Computed values

Crystal	Symmetry	System	Functional	Remark	Result	expt.
KIrAu3C6N6	P312	-	vdW-DF2	-	mean atomic volume 20 Å^3/atom	-
C18H14O2Se2	P-1	-1.5% (010) biaxial strain	rVV10	-	mean atomic volume 10 Å^3/atom	-
SrRuTeO6	P-31m	-	HSE06	doubtful: it includes the strain energy of another functional's geometry	E − E(P312 ordering) 300.4 meV per atom	-
Sc3Ag2Cu	P-3m1	-	MACE-MPA-0 (machine-learned potential)	-	formation enthalpy -0.3 eV atom⁻¹	-
C6H6IP	P2_1/m	uniaxially strained by -2.4% along [010]	rVV10	-	electron effective mass m* 1.17 m₀	-
BaSnO3 (barium stannate)	R-3	at 15 GPa	r2SCAN	-	mean atomic volume 14 Å^3/atom	BaSnO3 (Pm-3m) at ambient pressure: volume 13.87 Å³/atom (diffraction)
Pb4MgSe4Te	R3m	-	PBEsol	doubtful: the gap is so narrow that the bands may be inverted	mh* (harmonic average over directions) 0.107 m₀	-
Hf2OsIn	P4/mmm	-	PET-OMat-S (machine-learned potential)	-	Hill-averaged shear modulus GH 42.11 GPa; VRH Young's modulus 113.6 GPa; elastic stiffness c11 236.2 GPa; elastic stiffness c12 89.28 GPa; elastic stiffness c13 93.09 GPa; elastic stiffness c33 140.1 GPa	-